Computed values

Crystal  Space group  Case  Method  Remark  Result  measured
MnFePtCo₉  P3m1  -  DFT (PBEsol)  -  volume per atom 11 Å3/atom  -
MnZnSe2  Cm  -  HSE06 hybrid DFT  -  maximum atom-resolved spin moment 4.398 μB  -
WMo3O12  Pm  -2.4% biaxial strain in the (001) plane  rVV10  doubtful  elastic strain energy 12.31 meV per atom  -
InAlO₃  -  two-dimensional (2D) nanosheet  DFT (PBE)  without LO-TO splitting  highest-frequency Γ mode without LO–TO splitting 651 cm⁻¹  -
LiFeSiO4  Pnma  -  PBE+U  -  a-axis length 10.19 angstrom; b-axis lattice constant 5.857 angstrom; c 4.796 angstrom  -
β-Ge3N4  P63/m  -  PET-OMAD-S (machine-learned potential)  -  volume per atom 12 Å3/atom  -
MgMnTe₂  R3m  -  DFT (PBE)  not the ground state  CBM effective mass 3.21 m_0  -
ZnZrH₆  R3̄m  external pressure of 10 GPa  DFT (PBEsol)  -  a-axis length 3.264 angstrom; c 15.99 angstrom; calculated density 5.492 g/cm3; mean NN distance 1.844 angstrom; d_min(Zn–first shell) 1.705 angstrom; distance from zinc to the furthest atom in its first coordination sphere 1.705 angstrom  -
Ag₂PdP₂O₇  C2/c  (010)-plane biaxial strain: -2%  HSE06@PBE  -  computed minimum vertical band gap 3.189 eV  -
ordered BaHf₀.₅Zr₀.₂₅Ti₀.₂₅O₃  I4mm  -  HSE06 hybrid DFT  -  computed band gap 4.1 eV  -
rutile-type SiO₂  -  -  DFT (PBEsol)  -  volume per atom 8 Å3/atom  volume 7.75 Å³/atom (diffraction)
ordered Zr₀.₅Ti₀.₅S₂  P3̄m1  +1.8% [0001]/[11̄00] shear strain  PBE+D3(BJ)  without LO-TO splitting  highest-frequency Γ mode without LO–TO splitting 368 cm⁻¹  -
MnCoB₂  Pmn2₁  ε_[100] = +1%, uniaxial  r2SCAN meta-GGA  -  density of states N(E) averaged over approximately EF ± 0.2 eV 0.330 states/eV per atom; spin polarisation in the vicinity of the Fermi level -47.03 %; maximum atom-resolved spin moment 2.379 μB  -
ScTaO₄  I4₁/a  -  MACE-MPA-0 (machine-learned potential)  without LO-TO splitting  highest-frequency Γ mode without LO–TO splitting 780 cm⁻¹  -
SrBaZr2O6  P4/mmm  -  DFT (PBEsol)  -  computed minimum vertical band gap 3.448 eV  -
Cd2In3GaO8  R-3m  -  PBEsol+D3(BJ)  -  CBM effective mass 0.15 m_0  -